AgSbTe2 [R-3m] by PBEsol => volume 27.0 Å³/atom; vs lab value: AgSbTe2 (P4/mmm): volume = 27.91 Å³/atom (293 K, diffraction)
Be2LiNaAs2 [P-3m1] by PBEsol => bulk modulus 48 GPa
Cs2InSb [Amm2] by PBEsol (remark: doubtful: the gap is so narrow that the bands may be inverted) => mean electron effective mass 0.38 m_e
Ga4MgAgLa [P4/mmm] by r2SCAN => formation energy -0.27 eV/atom
PtTiSi [F-43m], (110)-plane biaxial strain: +1% by r2SCAN => volume 17.1 Å³/atom
BiIn2SbSe4Te2 [Cm] by r²SCAN-L => calculated band gap 0.39 eV
cadmium pyrophosphate [C2/m] by r2SCAN => formation energy -2.12 eV/atom
Sn7Ge3PbSi [P3m1] by r2SCAN => lattice constant a 4.451 Å, lattice constant c 21.82 Å, density 5.697 g/cm³, mean distance to the nearest neighbour 2.678 Å, shortest distance from Sn to its first shell of neighbours 2.654 Å, longest distance from Sn to its first shell of neighbours 2.848 Å
Bi2Si2O7 [C2/m], pressurized to 12 GPa by DSH => calculated smallest direct gap 4.974 eV
InScY2N4 [Cmmm] by r2SCAN => calculated band gap 1.28 eV
AlCdSbSe [R3m], (0001)-plane biaxial strain: -2% by MACE-MPA-0+D3(BJ) (machine-learned potential) => lowest optical phonon at the zone centre (negative if imaginary) 34.62 cm⁻¹
InLaS2 [R-3m] by PBEsol => elastic Debye temperature 227.7 K
ZnBe2SSe2 [Cmc2_1] by PBE0 => volume 17.9 Å³/atom
In2Cu8PdNi [Immm] by vdW-DF2 => formation energy 0.05 eV/atom
Ag2Cs3Br [P4/mmm] by rev-vdW-DF2 => volume 43.2 Å³/atom
ZnSrOTe [P6_3mc] by PBEsol (remark: without LO-TO splitting) => highest zone-center phonon frequency 570 cm-1